Computed values

| Formula | Symmetry | Case | Functional | Remark | Result | lab value |
|---|---|---|---|---|---|---|
| AlNbO6Sr2 | Fm-3m, cubic | +0.8% strain applied along the [110] axis | hybrid DFT (HSE06) | - | calculated smallest direct gap 4.478 eV | - |
| I2Se2Zr | C2/m, monoclinic | - | DD-r2SCANH | - | calculated smallest direct gap 2.381 eV | - |
| HfO2 | P42/nmc, tetragonal | at p = 5 GPa | M06-SX | - | calculated smallest direct gap 6.910 eV | HfO2 (monoclinic, P21/c) at ambient pressure: smallest direct gap = 5.61 eV (powder, 300 K, diffuse reflectance) |
| Bi2TlO4F | C2/m | - | DFT (r2SCAN) | - | calculated smallest direct gap 2.030 eV | - |
| tetragonal AgGaS2 | - | - | DD-r2SCANH | - | calculated smallest direct gap 2.627 eV | band gap = 2.7 eV (chalcopyrite, 298 K) |
| NSbTe | P21/c, monoclinic | - | DD-RSH-CAM+SOC | - | calculated smallest direct gap 1.255 eV | - |
| LaSF | R-3m | - | GW (G₀W₀@r2SCAN) | - | calculated smallest direct gap 4.551 eV | LaSF (tetragonal, PbFCl type, P4/nmm): optical gap = 3.0 eV (diffuse reflectance) |
| MgS3TeZn3 | Pmn21, orthorhombic | - | DD-PBE0 | - | calculated smallest direct gap 3.331 eV | - |
| HgMg2Te5Zn2 | R3m, rhombohedral | at p = 1 GPa | HLE17 | - | calculated smallest direct gap 1.245 eV | - |
| Ge2Si | I41/amd | +2% biaxial strain in the (110) plane | DFT-LDA | doubtful: the gap is so narrow that the bands may be crossed or inverted | calculated smallest direct gap 0.379 eV | - |
| CaLaZnTaO6 | Cm | - | hybrid DFT (HSE06) | - | calculated smallest direct gap 5.672 eV | - |
| PtS2 | P63mc, hexagonal | -0.8% equibiaxial strain in (0001) | rev-vdW-DF2 | - | calculated smallest direct gap 0.957 eV | - |
| As3Cs2Mg4Na2Sb | I4mm, tetragonal | -2.4% equibiaxial strain in (001) | B1WC | - | calculated smallest direct gap 1.609 eV | - |
| Al3As6GaIn2 | C222, orthorhombic | using the In2GaAl3Sb6 cell parameters | SOGGA11-X | - | calculated smallest direct gap 1.115 eV | - |
| Te | P3121, trigonal | +0.5% strain applied along the [0001] axis | hybrid DFT (HSE06) | - | calculated smallest direct gap 1.016 eV | unstrained Te (P3121): band gap = 0.33 eV |
| In3GaSe4 | R3m | +3% biaxial strain in the (0001) plane | evGW0@r2SCAN | - | calculated smallest direct gap 0.596 eV | - |
| Br3ClCsCu2Tl | P1, triclinic | +1.2% equibiaxial strain in (001) | DD-RSH-CAM+SOC | - | calculated smallest direct gap 5.163 eV | - |
| tetragonal PbTiO3 | P4mm | +2% uniaxial strain along [100], other dimensions held | DFT (r2SCAN) | - | calculated smallest direct gap 3.099 eV | - |
| H2S3SeY2 | Pm, monoclinic | +1.5% strain applied along the [010] axis | DFT (r2SCAN) | - | calculated smallest direct gap 2.735 eV | - |
| Si7C | I-42m | at 10 GPa | hybrid DFT (HSE06) | - | calculated smallest direct gap 0.875 eV | - |
| PbFBr | P4/nmm | - | vdW-DF3-opt1 | - | calculated smallest direct gap 2.472 eV | - |
| Be2LiNaP2 | P-3m1, trigonal | - | hybrid DFT (HSE06) | - | calculated smallest direct gap 2.740 eV | - |
| MgO4Sc2 | R3m, rhombohedral | - | hybrid DFT (HSE06) | - | calculated smallest direct gap 5.053 eV | - |
| GeBi4Te7 | P-3m1 | -2% biaxial strain in the (0001) plane | r2SCAN+rVV10 | - | calculated smallest direct gap 0.948 eV | unstrained GeBi4Te7 (P-3m1): band gap = 0.21 eV (electrical resistivity) |
| argyrodite ClLi6O5P | - | - | hybrid DFT (HSE06) | - | calculated smallest direct gap 7.322 eV | - |
| Cs2OsO2F4 | C2/m | -1.2% uniaxial strain along [001] | hybrid DFT (HSE06) | - | calculated smallest direct gap 3.173 eV | - |
| GeSi6Sn3 | R3m, rhombohedral | - | HSEsol | - | calculated smallest direct gap 0.489 eV; hole mass (harmonic mean over directions) 0.166 m_e | - |
| B1 OSr | - | -1.2% equibiaxial strain in (110) | PBEsol+D3 | - | calculated smallest direct gap 3.161 eV | OSr (Fm-3m): smallest direct gap = 5.79 eV (at X, at an unstated temperature, by optical measurements, on a single crystal) |
| Ga2LiRbS4 | I-4, tetragonal | ε_biax = +3% in the (100) plane, all other strains zero | hybrid DFT (HSE06) | - | calculated smallest direct gap 3.382 eV; energy relative to the unstrained cell 9.545 meV/atom; mean in-plane stress, positive in tension 1.993 GPa | - |
| Cd4Te5Zn | R3m, rhombohedral | - | hybrid DFT (HSE06) | - | calculated smallest direct gap 1.522 eV | Cd0.8Zn0.2Te (alloy, F-43m): optical gap = 1.57 eV (300 K, transmission cut-on energy, optical transmission) |
| BiSb3Se6 | Pm, monoclinic | - | HSE06+D3(BJ) | - | calculated smallest direct gap 0.292 eV | - |
| Al3In4P7 | R3m, rhombohedral | - | RS-DDH | - | calculated smallest direct gap 2.073 eV | - |